DFT results

BiF4K (Cmmm, #65) was studied in HSEsol, where its theoretical minimum direct band gap equals 5.242 eV. Ba2BiO6Ta (Pmm2, #25) was studied in AM05, where its theoretical minimum direct band gap equals 2.323 eV. In experiments on Ba2BiO6Ta (R-3), the band gap is 3.2 eV (film, 40 nm, optical absorption). Mg2O3Zn (Immm, #71) ((010) biaxial strain, ε = +2%) was studied in HSE06@PBE, where its theoretical minimum direct band gap equals 4.656 eV. InP (P63mc, #186) (in the InAs lattice) was studied in PBE0, where its theoretical minimum direct band gap equals 1.477 eV. As measured, InP (P63mc) has a band gap of 1.42 eV (nanostructure, 300 K, photoluminescence). A 2D sheet of GeSeSnTe (uniaxial strain εxx = +1%, x ∥ shortest lattice vector) was studied in HSE06@PBE, where its theoretical minimum direct band gap equals 1.151 eV. Within HSE03, Ge7Si5 (P3m1, #156) is found to have a theoretical minimum direct band gap of 1.057 eV. ilmenite-type GeMgO3 was studied in DFT-PBE, where its theoretical minimum direct band gap equals 3.810 eV. In the lab, GeMgO3 (Pbca) shows an optical gap of 5.68 eV (polycrystal, 295 K, diffuse reflectance). Within GW (G₀W₀@PBE), AsF4Na (R-3m, #166) is found to have a theoretical minimum direct band gap of 5.996 eV. Within GW (G₀W₀@PBE), cubic perovskite BaO3Zr (-2.4% axial strain in the [110] direction) is found to have a theoretical minimum direct band gap of 4.640 eV. In the lab, unstrained BaO3Zr (cubic perovskite, Pm-3m) shows a smallest direct gap of 5.3 eV (Gamma-Gamma). Within DFT (LDA), rock-salt CaTe is found to have a theoretical minimum direct band gap of 2.378 eV. Hf2S7Sn2Te (Cm, #8) (at 4 GPa) was studied in DFT-HSE06, where its theoretical minimum direct band gap equals 0.556 eV. HfO3Sr (P4mm, #99) was studied in GW (G₀W₀@PBEsol), where its theoretical minimum direct band gap equals 5.885 eV. Measurements on HfO3Sr (Pnma) find a band gap of 6.1 eV (film, spectroscopic ellipsometry). Within PBE0@PBE, BePS4Y3 (P-43m, #215) (-4.5% (001) biaxial strain, out-of-plane dimension fixed) is found to have a theoretical minimum direct band gap of 3.110 eV. A 2D sheet of SSeZr (in the SnSSe lattice) was studied in HSE06@PBE, where its theoretical minimum direct band gap equals 2.388 eV. Within GLLB-SC, O2SZn3 (Cmc21, #36) is found to have a theoretical minimum direct band gap of 2.737 eV. Within HSE06+D3(BJ), a 2D sheet of GaS is found to have a theoretical minimum direct band gap of 3.449 eV. Mg3Ti2O7 (Cmc21) (+2.4% biaxial strain in the (001) plane) was studied in DFT-PBE, where its theoretical minimum direct band gap equals 2.915 eV. CdMoO6Te (P-421m, #113) ((001) biaxial strain, ε = +2%) was studied in HSE06@PBE, where its theoretical minimum direct band gap equals 4.795 eV. As measured, unstrained CdMoO6Te (tetragonal, P-421m) has a band gap of 3.59 eV. O4TiZr (I-4m2, #119) (+3% axial strain in the [001] direction) was studied in HSEsol, where its theoretical minimum direct band gap equals 3.922 eV. In the lab, unstrained O4TiZr (alloy, Pbcn) shows a band gap of 3.65 eV (diffuse reflectance at room temperature). AgH4O4Sb (P2/m, #10) was studied in PBE0@PBE, where its theoretical minimum direct band gap equals 3.610 eV. CsFLaN (R3m, #160) was studied in SCAN, where its theoretical minimum direct band gap equals 1.706 eV. O2SnZn (Pm, #6) was studied in DFT-HSE06, where its theoretical minimum direct band gap equals 1.527 eV. Within HSE06@PBE, cubic F6MgZr (at 10 GPa) is found to have a theoretical minimum direct band gap of 9.854 eV. Within GW (G₀W₀@PBE), HfTiO4 (I-4m2) (+1% uniaxial strain along [001]) is found to have a theoretical minimum direct band gap of 4.305 eV. AlGaN4Y2 (P3m1, #156) was studied in DFT-PBEsol, where its theoretical minimum direct band gap equals 1.894 eV. A 2D sheet of InSe (-1.5% in-plane biaxial strain) was studied in TPSS, where its theoretical minimum direct band gap equals 1.954 eV. BrClCsIn (P4mm, #99) was studied in DFT-PBE, where its theoretical minimum direct band gap equals 2.858 eV. NiPtSn2Zr2 (R3m, #160) was studied in DFT-PBEsol, where its theoretical minimum direct band gap equals 1.048 eV. Within HSE06@PBE, Ga3InTe4 (P3m1, #156) (+1.5% axial strain in the [1-100] direction) is found to have a theoretical minimum direct band gap of 0.653 eV. cubic HfO2 was studied in GW (G₀W₀@PBE), where its theoretical minimum direct band gap equals 5.091 eV. Experimentally, HfO2 (monoclinic, P21/c) has a smallest direct gap of 5.61 eV (powder, 300 K, diffuse reflectance). M'-YTaO4 (P2/c) was studied in AM05, where its theoretical minimum direct band gap equals 4.382 eV. As measured, YTaO4 (C2/c) has an optical gap of 5.0 eV (single crystal, absorption edge from Tauc plots of polarized transmittance). GeN2OSi (Cm, #8) (-1.2% axial strain in the [001] direction) was studied in DFT-PBEsol, where its theoretical minimum direct band gap equals 3.602 eV.